Simulation summary

| Formula | Space group | Case | Method | Remark | Result | observed |
|---|---|---|---|---|---|---|
| PbTiO3 (lead(II) titanate) | Amm2 | - | BLYP | - | volume 13.8 Å³/atom | PbTiO3 (P4mm): volume 12.66 Å³/atom (90 K, diffraction) |
| Li2FeP2Te6 | P312 | - | PET-OMat-S (machine-learned potential) | - | volume 26.7 Å³/atom | - |
| Ti2InC | P63/mmc | - | CHGNet 0.3.0 (machine-learned potential) | - | volume 15.3 Å³/atom | - |
| MnCoPd3Pt3 | Pmm2 | - | RPBE | - | density of states within about 0.2 eV of the Fermi level 1.083 states/eV per atom; spin polarisation near the Fermi level -36.88 %; largest spin moment on one atom 3.940 μB | - |
| arsenopyrite-type cobalt diantimonide | - | -1.2% axial strain in the [100] direction | SevenNet-0 (machine-learned potential) | - | volume 20.4 Å³/atom | - |
| ordered Mo0.5W0.5N | P4/mmm | - | DFT-PBEsol | - | density of states within about 0.2 eV of the Fermi level 0.663 states/eV per atom; mean Fermi velocity 5.738 10⁵ m/s | - |
| NiIn2 | P-3m1 | - | MACE-MPA-0 (machine-learned potential) | without LO-TO splitting | highest zone-center phonon frequency 174 cm-1 | - |
| ordered Mg0.5Zn0.5O | P3m1 | -3% axial strain in the [11-20] direction | DFT-PBEsol | - | static dielectric constant 7.5 | - |
| ScGaAl2O6 | R32 | ordered R32 structure with 25% unlike-atom pairs | DFT-r2SCAN | - | calculated band gap 4.87 eV | - |
| rhombohedral alite (C3S) | - | - | rigid-ion Morse (force field) | - | volume 14.0 Å³/atom | volume 13.10 Å³/atom (diffraction) |
| perovskite rubidium trifluoromanganate | Pm-3m | +2.4% (001) biaxial strain, out-of-plane dimension fixed | DFT-r2SCAN | - | largest spin moment on one atom 4.592 μB; energy relative to the unstrained cell 7.401 meV/atom; mean in-plane stress, positive in tension 3.534 GPa | - |
| Ba2LaFe3O9 | P-3m1 | pressurized to 2.5 GPa | DFT (LDA) | - | lattice constant a 5.402 Å; lattice constant c 6.585 Å; density 7.234 g/cm³; mean distance to the nearest neighbour 2.058 Å; shortest distance from O to its first shell of neighbours 1.901 Å; longest distance from O to its first shell of neighbours 1.917 Å | - |
| ordered WSe1.75Te0.25 | Pm | +1.6% (001) biaxial strain, out-of-plane dimension fixed | GFN1-xTB (tight binding) | - | energy relative to the unstrained cell 5.718 meV/atom; mean in-plane stress, positive in tension 2.928 GPa | - |
| NbSe2 (niobium(IV) selenide) | R-3m | - | PBE+D3(BJ) | - | volume 21.3 Å³/atom | NbSe2 (P-6m2): volume 22.24 Å³/atom (diffraction) |
| MgZnSn2O6 | R3 | pressurized to 2 GPa | DFT-PBEsol | - | hole mass (harmonic mean over directions) 1.976 m_e | - |
| K5CuSb2 | R-3m | biaxial ε∥ = -2.4%, (0001) plane | DFT-PBEsol | without LO-TO splitting | highest zone-center phonon frequency 245 cm-1 | - |
| CrN (chromium(III) nitride) | I4/mmm | biaxial ε∥ = +2.4%, (001) plane | PW91 | - | net magnetic moment 0.00 μB/atom | - |
| ZrTiNbN3 | P3m1 | sheared by +5.4% between the [11-20] and [0001] axes | optB86b-vdW | - | density of states within about 0.2 eV of the Fermi level 0.404 states/eV per atom | - |
| Ti2Co2NiSi4 | P3m1 | biaxial ε∥ = +1.5%, (11-20) plane | DFT-PBE | - | density of states within about 0.2 eV of the Fermi level 0.486 states/eV per atom | - |
| NbMoAs2 | P-6m2 | sheared by +2.4% between the [1-100] and [11-20] axes | DFT-PBEsol | - | mean distance to the nearest neighbour 2.585 Å; shortest distance from As to its first shell of neighbours 2.557 Å; longest distance from As to its first shell of neighbours 2.695 Å | - |
| PbSc2B2O7 | R32 | - | DFT-HSE06 | - | calculated smallest direct gap 5.646 eV | - |
| Li2HgGa2As | P3m1 | at the lattice parameters of Li2InGa2As | DFT-PBEsol | - | mean distance to the nearest neighbour 2.674 Å; mean distance from the Hg site to its 10 nearest neighbours 2.834 Å | - |
| BiSmCuO4 | I4mm | - | MACE-MPA-0 (machine-learned potential) | - | formation energy -1.97 eV/atom | - |
| VBGe2 | R3m | - | PET-OMat-S (machine-learned potential) | - | lowest optical phonon at the zone centre (negative if imaginary) 75.92 cm⁻¹ | - |